Computed values

Task: estimate the LDA result for CaCdF4 in P4/mmm ((100) in-plane biaxial strain of +0.8%).
Answer: volume 12.9 Å³/atom

Q: What does PBEsol give for Te (tellurium) in Pmc21 (remark: doubtful)?
A: The density of states within about 0.2 eV of the Fermi level is 0.545 states/eV per atom and the mean Fermi velocity is 12.12 10⁵ m/s.

Q: What does PET-OMat-S (machine-learned potential) give for Ag3Cu3GaSb in R3m?
A: The formation energy is 0.12 eV/atom.

As measured, unstrained YPd2Si2 (I4/mmm) has a band gap of 0 eV (a metal, no gap).
Q: What does r2SCAN+rVV10 give for YPd2Si2 in I4/mmm (using the YNi2Si2 cell parameters)?
A: The calculated band gap is 0.00 eV.

As measured, PbTiO3 (P4mm) has a highest zone-centre phonon of 794 cm⁻¹ (tetragonal, single crystal, A1(LO3) mode, Raman).
Q: What does PET-MAD-S 1.6 (machine-learned potential) give for tetragonal perovskite lead(II) titanate (remark: without LO-TO splitting)?
A: The highest zone-center phonon frequency is 703 cm-1.

Task: estimate the PBEsol result for In2Fe2CSe in P4mm ((001) in-plane biaxial strain of +1.6%).
Answer: lattice constant a 3.628 Å, density 6.823 g/cm³, mean distance to the nearest neighbour 2.337 Å, shortest distance from In to its first shell of neighbours 2.807 Å and strain normal to the (001) plane -1.890 %

Q: What does SevenNet-0 (machine-learned potential) give for Na4AuCuP2 in C2/m ((100) in-plane biaxial strain of -1.5%)?
A: The energy relative to the unstrained cell is 1.521 meV/atom and the mean in-plane stress, positive in tension is -0.823 GPa.

Task: estimate the PBEsol result for Al4GaN5 in R3m (-1.6% biaxial strain in the (0001) plane).
Answer: volume 10.4 Å³/atom